pyrite-type PbO2 (Pa-3), +4.5% uniaxial strain along [001]
functional: DFT (r2SCAN)
V/N: 13.2 Å3/atom
observed: unstrained PbO2 (P42/mnm): volume 13.88 Å³/atom (diffraction)

LuAg2O4 (I41/a)
functional: DFT-PBEsol
V/N: 12.0 Å3/atom

trigonal Mg3Hg3Se4Te2 (No. 156)
functional: PET-MAD-S 1.6 (machine-learned potential)
V/N: 30.2 Å3/atom

YAgSe2 (R-3m)
functional: DFT-PBEsol
V/N: 23.0 Å3/atom

tetragonal EuCu4P3 (No. 123)
functional: SevenNet-0 (machine-learned potential)
V/N: 15.1 Å3/atom
observed: volume 15.31 Å³/atom (293 K, diffraction)

Nb8Pd (Fmmm)
functional: HISS
V/N: 17.4 Å3/atom

monoclinic Li3GaH6 (No. 12)
functional: PET-OMat-S (machine-learned potential)
V/N: 8.6 Å3/atom

orthorhombic AgCd2GaS4 (No. 31)
functional: MACE-MPA-0 (machine-learned potential)
V/N: 24.3 Å3/atom
observed: volume 23.30 Å³/atom (293 K, diffraction)

monoclinic WCl3Br (No. 12), at 1.5 GPa
functional: r2SCAN+D3(BJ)
V/N: 22.9 Å3/atom

TaNbWMo (P4/nmm)
functional: DFT (r2SCAN)
V/N: 16.8 Å3/atom

Ba2ZnSeO6 (Fm-3m), -1.2% uniaxial strain along [001]
functional: DFT (r2SCAN)
V/N: 12.7 Å3/atom

Ni7Ag4 (C2/m)
functional: DFT (r2SCAN)
V/N: 13.0 Å3/atom

monoclinic RuAsSe (No. 4), +3% biaxial strain in the (001) plane
functional: DFT-PBEsol
V/N: 18.1 Å3/atom

monoclinic BaCaCu8P4 (No. 12)
functional: DFT (r2SCAN)
V/N: 16.4 Å3/atom

cubic NbSe2 (No. 205)
functional: HSE06+D3(BJ)
V/N: 20.5 Å3/atom
observed: NbSe2 (P-6m2): volume 21.56 Å³/atom (diffraction)

tetragonal Rh3Ni3Ag2Al8 (No. 123)
functional: PET-OMat-S (machine-learned potential)
V/N: 13.7 Å3/atom

monoclinic CsNaZnS2 (No. 15), +1.5% uniaxial strain along [100]
functional: DFT (r2SCAN)
V/N: 26.3 Å3/atom

Pb5SnZnSe7 (R3m), -1% uniaxial strain along [0001]
functional: GFN1-xTB (tight binding)
V/N: 24.9 Å3/atom

monoclinic OsO4 (No. 15), at 1.5 GPa
functional: r2SCAN+D3(BJ)
V/N: 14.0 Å3/atom
observed: OsO4 (C2) at ambient pressure: volume 16.43 Å³/atom (diffraction)

tetragonal Li4UO5 (No. 87), +2.25% biaxial strain in the (001) plane
functional: r2SCAN+rVV10+SOC
V/N: 10.1 Å3/atom

Mn2Fe3Pd3 (R-3m)
functional: DFT-PBEsol
remark: not the ground state
V/N: 13.3 Å3/atom

cubic CrSi (No. 198), -1.5% biaxial strain in the (111) plane
functional: BEEF-vdW
V/N: 11.8 Å3/atom
observed: unstrained CrSi (P213): volume 12.33 Å³/atom (diffraction)

Mg2CdZnSe4 (I-42m)
functional: revM06
V/N: 25.8 Å3/atom

B2 NiMn (No. 221), +1% uniaxial strain along [001]
functional: hybrid DFT (HSE06)
V/N: 13.0 Å3/atom
observed: unstrained NiMn (Pm-3m): volume 13.23 Å³/atom (diffraction)

Mn3FeAl4 (P4/mmm)
functional: DFT-PBEsol
V/N: 12.2 Å3/atom

trigonal LiMnIrO6 (No. 162)
functional: PET-OMat-S (machine-learned potential)
V/N: 12.1 Å3/atom

hexagonal VSe (No. 194), -1.2% biaxial strain in the (10-10) plane
functional: DFT (r2SCAN)
remark: not the ground state
V/N: 19.0 Å3/atom
observed: unstrained VSe (P63/mmc): volume 16.59 Å³/atom (diffraction)

tetragonal In2Al2NAs3 (No. 115)
functional: LAK
V/N: 22.9 Å3/atom

rhombohedral NaClF6 (No. 166)
functional: SevenNet-0 (machine-learned potential)
V/N: 15.3 Å3/atom

tetragonal Sr2Pd3ZnGe4 (No. 115), -0.5% uniaxial strain along [001]
functional: DFT (r2SCAN)
V/N: 19.8 Å3/atom

monoclinic HfZrSn2S8 (No. 12)
functional: DFT-PBEsol
V/N: 22.9 Å3/atom

tetragonal CaZr2Mo (No. 123)
functional: revTPSS
V/N: 24.5 Å3/atom